Simulation summary

According to GGA-PBEsol, 10H-silicon carbide in P3m1 (-2.4% uniaxial strain parallel to [0001]) has a cell parameter a of 3.092 Å, a unit-cell parameter c of 24.62 Å, a D$_{calc}$ of 3.266 g cm⁻³, a ⟨d$_{NN}$⟩ of 1.865 Å, a minimum first-shell coordination distance d$_{min}$ of C of 1.863 Å and a distance from carbon to the furthest atom in its first coordination sphere of 1.884 Å. Experimentally, unstrained SiC (10H, P3m1) has a = 3.08, c = 25.18 Å. Experimentally, unstrained SiC (phase not stated) has a density of 3.2 g/cm³ (fiber).
According to r²SCAN, w-boron nitride in P6$_3$mc has a cell parameter a of 2.547 Å, a unit-cell parameter c of 4.212 Å, a D$_{calc}$ of 3.485 g cm⁻³ and a ⟨d$_{NN}$⟩ of 1.562 Å. As measured, BN (P63mc) has a = 2.55, c = 4.215 Å (wurtzite (B4), X-ray powder diffraction) and a density of 3.47 g/cm³ (wurtzite, calculated from X-ray data).
According to GGA-PBE, Pt2Ni2GeSi3 in Pm (+0.75% uniaxial strain along [100]) has a cell parameter a of 5.493 Å, a cell parameter along the b axis of 3.492 Å, a unit-cell parameter c of 5.931 Å, a D$_{calc}$ of 9.700 g cm⁻³, a ⟨d$_{NN}$⟩ of 2.350 Å and a minimum first-shell coordination distance d$_{min}$ of Ni of 2.323 Å.
According to GGA-PBE, AlInPSb in P3m1 has a cell parameter a of 4.254 Å, a unit-cell parameter c of 7.136 Å, a D$_{calc}$ of 4.374 g cm⁻³ and a ⟨d$_{NN}$⟩ of 2.585 Å.
According to GGA-PBEsol, Co$_2$Li$_3$O$_6$V in C2/m (-3% uniaxial strain parallel to [010]) has a cell parameter a of 14.85 Å, a cell parameter along the b axis of 2.746 Å, a unit-cell parameter c of 5.017 Å, a D$_{calc}$ of 4.916 g cm⁻³, a ⟨d$_{NN}$⟩ of 1.956 Å and a minimum first-shell coordination distance d$_{min}$ of V of 1.964 Å.
According to GGA-PBEsol, B2 AlRu has a cell parameter a of 2.976 Å, a D$_{calc}$ of 8.066 g cm⁻³, a ⟨d$_{NN}$⟩ of 2.577 Å, a minimum first-shell coordination distance d$_{min}$ of Ru of 2.577 Å and a distance from ruthenium to the furthest atom in its first coordination sphere of 2.577 Å. Experimentally, it has a = 2.992 Å (quoted from Fleischer et al.) and a density of 7.95 g/cm³ (B2).
At the GGA-PBE level, Ag3Cu2NiSn2 in Pm shows a cell parameter a of 5.037 Å, a cell parameter along the b axis of 4.565 Å, a unit-cell parameter c of 5.828 Å, a D$_{calc}$ of 9.254 g cm⁻³, a ⟨d$_{NN}$⟩ of 2.754 Å and an interaxial angle β in the conventional cell of 90.85 °.
According to r²SCAN, HfIr$_2$Si$_4$Ti in Pm (pressure: 3 GPa) has a cell parameter a of 4.670 Å, a cell parameter along the b axis of 3.849 Å, a unit-cell parameter c of 6.437 Å, a D$_{calc}$ of 10.38 g cm⁻³, a ⟨d$_{NN}$⟩ of 2.407 Å and a minimum first-shell coordination distance d$_{min}$ of Hf of 2.452 Å.
According to r²SCAN, L11 PdPt has a cell parameter a of 2.766 Å, a unit-cell parameter c of 13.68 Å, a D$_{calc}$ of 16.57 g cm⁻³ and a ⟨d$_{NN}$⟩ of 2.766 Å.
At the GGA-PBE level, CeCu2Ge2 in #139 (+0.75% isotropic strain within the (001) plane) shows a cell parameter a of 4.196 Å, a unit-cell parameter c of 10.14 Å, a D$_{calc}$ of 7.677 g cm⁻³, a ⟨d$_{NN}$⟩ of 2.611 Å, a minimum first-shell coordination distance d$_{min}$ of Ce of 3.220 Å and a distance from cerium to the furthest atom in its first coordination sphere of 3.290 Å. As measured, unstrained CeCu2Ge2 (I4/mmm) has a = 4.143, c = 10.156 Å (1.5 K, neutron powder diffraction).
At the GGA-PBEsol level, ordered In$_{0.5}$Ga$_{0.5}$N in R-3m (pressure: 4 GPa) shows a cell parameter a of 3.118 Å, a unit-cell parameter c of 15.36 Å, a D$_{calc}$ of 8.191 g cm⁻³, a ⟨d$_{NN}$⟩ of 2.175 Å, a minimum first-shell coordination distance d$_{min}$ of Ga of 2.139 Å and a distance from gallium to the furthest atom in its first coordination sphere of 2.139 Å.
According to GGA-PBE, B$_2$Co$_2$La in I4/mmm has a cell parameter a of 3.597 Å, a unit-cell parameter c of 10.25 Å, a D$_{calc}$ of 6.970 g cm⁻³ and a ⟨d$_{NN}$⟩ of 2.205 Å. In experiments on it, a = 3.61, c = 10.2 Å (ThCr2Si2 type, polycrystal, powder X-ray diffraction).
According to r²SCAN, Al$_2$As$_5$In$_4$Sb in Cm has a cell parameter a of 22.19 Å, a cell parameter along the b axis of 4.269 Å, a unit-cell parameter c of 7.398 Å, a D$_{calc}$ of 5.075 g cm⁻³, a ⟨d$_{NN}$⟩ of 2.562 Å and an interaxial angle β in the conventional cell of 109.5 °.
According to PBE+U, Gd6Zn23Ge in Fm-3m has a cell parameter a of 12.94 Å.
At the r²SCAN level, Al$_2$LaLuO$_6$ in P-3m1 ((11-20) biaxial strain, ε = +1.5%) shows a cell parameter a of 3.564 Å, a unit-cell parameter c of 11.58 Å, a D$_{calc}$ of 6.152 g cm⁻³, a ⟨d$_{NN}$⟩ of 1.943 Å, a minimum first-shell coordination distance d$_{min}$ of Al of 1.792 Å and a distance from aluminum to the furthest atom in its first coordination sphere of 1.813 Å.
At the GGA-PBEsol level, MoN$_5$Ta$_2$W$_2$ in C2 (pressure: 4 GPa) shows a cell parameter a of 6.384 Å, a cell parameter along the b axis of 4.971 Å, a unit-cell parameter c of 6.411 Å, a D$_{calc}$ of 14.62 g cm⁻³, a ⟨d$_{NN}$⟩ of 2.170 Å and a minimum first-shell coordination distance d$_{min}$ of N of 2.164 Å.
According to LDA, WMo2CrN4 in P-3m1 has a cell parameter a of 2.799 Å, a unit-cell parameter c of 10.96 Å, a D$_{calc}$ of 10.81 g cm⁻³ and a ⟨d$_{NN}$⟩ of 2.102 Å.
At the GGA-PBEsol level, iron monoantimonide in P6$_3$/mmc (spin-unpolarized) shows a cell parameter a of 3.929 Å, a D$_{calc}$ of 8.952 g cm⁻³ and a ⟨d$_{NN}$⟩ of 2.523 Å. As measured, FeSb (NiAs type, P63/mmc) has a = 4.122, c = 5.163 Å. As measured, FeSb (hexagonal, P63/mmc) has a density of 8.05 g/cm³ (X-ray diffraction).
At the PBE+D3(BJ) level, LiP$_5$YZn$_6$ in I4mm shows a cell parameter a of 3.806 Å, a unit-cell parameter c of 31.02 Å, a D$_{calc}$ of 4.753 g cm⁻³, a ⟨d$_{NN}$⟩ of 2.515 Å, a minimum first-shell coordination distance d$_{min}$ of P of 2.353 Å and a distance from phosphorus to the furthest atom in its first coordination sphere of 2.580 Å.
According to r²SCAN, AsClO$_4$Y$_4$ in P2/m (+0.5% uniaxial strain parallel to [010]) has a cell parameter a of 6.596 Å, a cell parameter along the b axis of 3.859 Å, a unit-cell parameter c of 6.775 Å, a D$_{calc}$ of 5.104 g cm⁻³, a ⟨d$_{NN}$⟩ of 2.380 Å and a minimum first-shell coordination distance d$_{min}$ of Y of 2.232 Å.
At the rVV10 level, AsBrSn$_2$ in Amm2 shows a cell parameter a of 4.327 Å, a cell parameter along the b axis of 4.385 Å, a unit-cell parameter c of 12.32 Å, a D$_{calc}$ of 5.573 g cm⁻³, a ⟨d$_{NN}$⟩ of 2.875 Å and a minimum first-shell coordination distance d$_{min}$ of Sn of 2.656 Å.
According to GGA-PBE, CuNiRh in I4mm ((001) biaxial strain, ε = +1%) has a cell parameter a of 2.676 Å, a unit-cell parameter c of 10.50 Å, a D$_{calc}$ of 9.942 g cm⁻³, a ⟨d$_{NN}$⟩ of 2.536 Å, a minimum first-shell coordination distance d$_{min}$ of Rh of 2.556 Å and a distance from rhodium to the furthest atom in its first coordination sphere of 2.676 Å.
According to GGA-PBE, Ge$_2$Ni$_3$PdSi$_2$ in Pm ((001) biaxial strain, ε = +1%) has a cell parameter a of 5.448 Å, a cell parameter along the b axis of 3.480 Å, a unit-cell parameter c of 5.843 Å, a D$_{calc}$ of 7.255 g cm⁻³, a ⟨d$_{NN}$⟩ of 2.353 Å and a minimum first-shell coordination distance d$_{min}$ of Ge of 2.329 Å.
At the PBE+D3(BJ) level, MoS$_4$V in P-3m1 (+0.5% uniaxial strain parallel to [1-100]) shows a cell parameter a of 3.154 Å, a unit-cell parameter c of 23.62 Å, a D$_{calc}$ of 4.505 g cm⁻³, a ⟨d$_{NN}$⟩ of 2.369 Å, a minimum first-shell coordination distance d$_{min}$ of V of 2.340 Å and a distance from vanadium to the furthest atom in its first coordination sphere of 2.348 Å.